First-principles data

crystal & symmetry & case & theory & remark & result & observed \\
\hline
Mg1 O4 Si1 Zn1 & I2_12_12_1, orthorhombic & +4.5% shear strain between [010] and [100] & rigid-ion Morse (force field) & - & strain energy E_s 4.911 meV atom⁻¹; τ 3.046 GPa & - \\
hafnium zirconium oxide HfZr3O8 & P-4m2, tetragonal & -2.4% biaxial strain in the (001) plane & DFT-PBE & - & calculated minimum vertical band gap 4.328 eV & - \\
1T-SnSe2 & P-3m1, trigonal & - & GW (G0W0@PBE) & - & calculated minimum vertical band gap 1.305 eV & smallest direct gap 1.62 eV (optical measurement) \\
tungsten molybdenum selenide WMo3Se8 & P-6m2, hexagonal & +4.5% shear strain between [0001] and [11-20] & r2SCAN+D3(BJ) & without LO-TO splitting & highest phonon wavenumber at q = 0 (without LO–TO splitting) 357 cm^-1 & - \\
Cd1 Hg1 S1 Te1 & P3m1, trigonal & -1% biaxial strain in the (0001) plane & vdW-DF-C09 & without LO-TO splitting & highest phonon wavenumber at q = 0 (without LO–TO splitting) 269 cm^-1 & - \\
Br2 Mo1 O2 & Cc, monoclinic & +1.5% shear strain between [001] and [010] & rev-vdW-DF2 & - & mean nearest-neighbor separation 2.039 Å; distance from molybdenum to the closest atom in its first coordination shell 1.742 Å; d_max from Mo to its first coordination shell 1.765 Å & - \\
yttrium scandium indium nitride Y3Sc2InN6 & P2/m, monoclinic & - & DFT-PBEsol & - & minimum optical phonon frequency ω_min at the Γ point (imaginary modes negative) 91.38 cm^-1 & - \\
SrCl2 & Pnnm & on the lattice of CaCl2 & DFT-PBEsol & without LO-TO splitting & highest phonon wavenumber at q = 0 (without LO–TO splitting) 255 cm^-1 & - \\
KLaRuO4 & I4mm & +1.5% biaxial strain in the (001) plane & revPBE & - & N(E_F) 0.711 states/eV per atom; strain energy E_s 5.077 meV atom⁻¹; average in-plane stress (tensile positive) 3.567 GPa & - \\
intermetallic PtFe & P-6m2, hexagonal & - & DFT-PBEsol & - & ΔH_f -0.09 eV atom⁻¹ & PtFe (P4/mmm): formation enthalpy -46 kJ/mol (high-temperature direct synthesis calorimetry) \\
potassium aluminum tantalum chloride K4AlTaCl12 & R-3m, rhombohedral & +2.4% biaxial strain in the (10-10) plane & DFT-PBEsol & - & directionally averaged hole effective mass (harmonic mean) 2.043 mₑ; strain energy E_s 0.162 meV atom⁻¹; average in-plane stress (tensile positive) 0.384 GPa & - \\
Si1 Sn1 & Pmma, orthorhombic & - & GFN1-xTB (tight binding) & - & elastic-constant Debye temperature T_D 251.5 K & - \\
hafnium iron tin germanide HfFe5Sn2Ge2 & Cm, monoclinic & - & DFT-PBE & - & magnetic moment per atom 0.84 μB per atom & - \\
cadmium zinc sulfide CdZnS2 & R3m, rhombohedral & - & PBE+U & - & calculated band gap 1.29 eV & - \\
In2 S1 Se1 & P-6m2, hexagonal & - & DFT (LDA) & - & calculated minimum vertical band gap 0.223 eV & - \\
C2 O6 Ti1 & C2, monoclinic & - & SevenNet-l3i5 (machine-learned potential) & - & compression modulus 90 GPa & - \\